Calculated properties

BiSr$_2$SbO$_2$S$_3$ (space group P-1, triclinic), P-1 order with 80% unlike pairs
functional: DFT-HSE06
V/N: 22.5 Å^3/atom

Mo$_2$CrNbC$_2$N$_2$ (space group P-3m1, trigonal), +1.5% uniaxial strain along [11-20]
functional: PET-OMat-S (machine-learned potential)
strain energy per atom: 3.145 meV/atom
uniaxial stress (+ tensile, − compressive): 6.633 GPa

NiGd$_2$CaO$_5$ (space group Immm, orthorhombic)
functional: DFT-PBEsol
density: 7.054 g cm⁻³
mean nearest-neighbour distance: 2.162 Å
lattice constant a: 3.671 Å
b-axis length: 5.623 Å
c: 11.25 Å
mean distance between the calcium site and the 10 closest atoms: 2.804 Å

MoZrSi (space group P-62m, hexagonal)
functional: AM05
remark: doubtful: it includes the strain energy of another functional's geometry
total-energy difference E − E_Pnma: 83.19 meV/atom

Ga$_6$AsBi$_5$ (space group C222, orthorhombic), on the lattice of Ga6AsSb5
functional: DFT-PBEsol
calculated band gap E$_g$: 0.00 eV

CoIrSi (space group P4/nmm, tetragonal)
functional: DFT-r2SCAN
calculated band gap E$_g$: 0.00 eV

Al$_2$SeSCl$_2$ (space group Pm, monoclinic), -2.4% uniaxial strain along [010]
functional: TASK
onset energy of strong light absorption (abs. coeff. 10/μm): 6.278 eV
589 nm reflectivity: 9.051 %
refractive index at 589 nm: 1.861
k (589 nm): 0.000
refractive index at 193 nm: 2.547
k (193 nm): 0.169

C6Cl4O2 (space group P21/c)
functional: HSE06+D3(BJ)
remark: without LO-TO splitting
top zone-centre optical mode: 1781 cm-1
expt.: highest zone-centre phonon 1690 cm⁻¹ (powder, FTIR absorption)

VAg$_2$BaTeS$_2$Se (space group P1, triclinic)
functional: DFT-r2SCAN
calculated band gap E$_g$: 0.00 eV

Gd$_2$BaSe$_3$ (space group C2/m, monoclinic), +1.6% biaxial strain in the (100) plane
functional: MACE-MPA-0 (machine-learned potential)
V/N: 28.9 Å^3/atom

InAg$_6$Ni$_3$Sb (space group Cm, monoclinic), +1% uniaxial strain along [010], other dimensions held
functional: SOGGA
density of states within about 0.4 eV of the Fermi energy: 0.553 states/eV per atom

Zn$_4$Au$_5$Ge (space group P4/mmm, tetragonal)
functional: WC
density of states within about 0.2 eV of the Fermi energy: 0.233 states/eV per atom

Sr$_3$SiO (space group Imma, orthorhombic), +1% biaxial strain in the (100) plane, other dimensions held
functional: DFT-HSE06
calculated minimum vertical band gap: 0.643 eV
strain energy per atom: 1.830 meV/atom
average in-plane stress (tensile positive): 1.234 GPa
expt.: Sr3SiO (Pnma): optical gap 0.84 eV (from a Tauc plot for a direct gap, at room temperature, by diffuse reflectance, on a pressed powder)

ZnCdSSe (space group P6$_3$mc, hexagonal), +1% biaxial strain in the (10-10) plane
functional: TASK
calculated band gap E$_g$: 2.58 eV
expt.: Cd0.5Zn0.5S0.5Se0.5 (wurtzite, P63mc): band gap 2.45 eV (film, 300 K, optical transmission)

Ga$_2$Mn$_2$Y$_2$Si (space group C2/m, monoclinic)
functional: DFT-r2SCAN
mean distance between the silicon site and the 2 closest atoms: 2.204 Å

RuAgNaCl$_6$ (space group P312, trigonal)
functional: MACE-MPA-0 (machine-learned potential)
minimum optical phonon frequency ω$_{min}$ at the Γ point (imaginary modes negative): 30.46 cm-1